orthorhombic HfYNO<sub>2</sub> [I2<sub>1</sub>2<sub>1</sub>2<sub>1</sub>, orthorhombic], P = 10 GPa | hybrid DFT (HSE06) | computed band gap 3.7 eV
orthorhombic Zn<sub>11</sub>Mn<sub>3</sub> [Immm, orthorhombic] | DFT (LDA) | density of states within about 0.4 eV of the Fermi level 0.537 states/eV per atom | spin polarisation near the Fermi level -26.86 % | largest spin moment on one atom 3.146 μB
orthorhombic Al<sub>2</sub>In<sub>2</sub>NAs<sub>3</sub> [Pmm2, orthorhombic], uniaxial strain ε = +2% along [001] | DFT (r2SCAN) | computed band gap 0.0 eV
rhombohedral In<sub>3</sub>Ga<sub>4</sub>P<sub>5</sub>As<sub>2</sub> [R3m, rhombohedral], -1.5% (0001) biaxial strain | PET-MAD-S 1.6 (machine-learned potential) | volume 23 Å³/atom
C14H24N2NiO15P4 [C2/c] | hybrid DFT (HSE06) | computed band gap 4.0 eV
A15 Ti<sub>3</sub>Sb | DFT (PBEsol) | volume 17 Å³/atom; vs experiment: volume 17.76 Å³/atom (diffraction)
monoclinic Re<sub>2</sub>W<sub>2</sub>S<sub>7</sub>Te [Pm, monoclinic] | r2SCAN+D3(BJ) | volume 19 Å³/atom
monoclinic C<sub>28</sub>H<sub>18</sub>N<sub>2</sub>O<sub>2</sub> [P2<sub>1</sub>/c, monoclinic], P = 3 GPa | non-SCC DFTB+LJ (tight binding) | computed smallest direct gap 0.958 eV; vs experiment: C28H18N2O2 (P21/c): optical gap 1.7 eV (film, UV-vis absorption edge)